Computed values

At the DFT-PBEsol level, CoCrO₄ [Cmcm, orthorhombic] shows a net magnetic moment μ of 0.1 μB/atom.

According to DFT (LDA), rock-salt GaN [Fm3̄m, cubic] has an atomic volume of 9 A^3/atom. In the lab, GaN (P63mc) shows a volume of 11.52 Å³/atom (diffraction).

At the DFT-PBEsol level, rock-salt NaBr [Fm3̄m, cubic] shows a reciprocal of the direction-averaged inverse hole effective mass of 0.958 m0.

At the PET-OMat-S (machine-learned potential) level, MgSn3O4 [Pm] (remark: without LO-TO splitting) shows an ω_max(Γ) of 551 cm-1.

At the HSE06@PBE level, K₄ZnP₂ [R3̄m, rhombohedral] (+3% shear strain between [0001] and [1-100]) shows a calculated direct band gap of 1.686 eV.

At the DFT-PBEsol level, ordered ScIn₀.₅Ga₀.₅S₃ [Cm, monoclinic] shows a reciprocal of the direction-averaged inverse hole effective mass of 0.665 m0.

According to PET-OMAD-S (machine-learned potential), Cu₃AuBr₄ [I4/mmm, tetragonal] has an atomic volume of 20 A^3/atom.

At the r2SCAN+D4 level, Th₂CeO₆ [Immm, orthorhombic] (-1.6% uniaxial strain along [001]) (remark: doubtful) shows an effective mass of electrons of 9.10 m0.

According to HSE06@PBE, RbLaS₂ [R3̄m, rhombohedral] (-0.8% uniaxial strain along [0001]) has a calculated band gap of 3.6 eV. As measured, RbLaS2 (R-3m) has a band gap of 3.84 eV (doped, band edge in photoluminescence excitation).

At the DFT-PBEsol level, PbGe [P6₃mc, hexagonal] (-0.75% biaxial strain in the (11-20) plane) shows a N(E) within ~0.2 eV of EF of 0.169 states/eV per atom, an average Fermi velocity of 4.816 10⁵ m/s, a strain energy of 0.886 meV/atom and an average in-plane normal stress (+ tensile, − compressive) of -0.607 GPa.

According to PET-MAD-S 1.6 (machine-learned potential), BVO4 [I-4] (+1.6% uniaxial strain along [110]) has an atomic volume of 14 A^3/atom.

According to DFT-r2SCAN, ZrWC2 [P-6m2] (+2.4% biaxial strain in the (0001) plane) has a N(E) within ~0.2 eV of EF of 0.583 states/eV per atom, an average Fermi velocity of 2.926 10⁵ m/s, a strain energy of 23.97 meV/atom and an average in-plane normal stress (+ tensile, − compressive) of 13.28 GPa.